How well do first-principles methods describe C5H14N2O7Se2V (P21)?

Volume. Experiment gives 9.72 Å³/atom (100 K, diffraction). Calculations give 9.43 Å³/atom with r²SCAN+rVV10.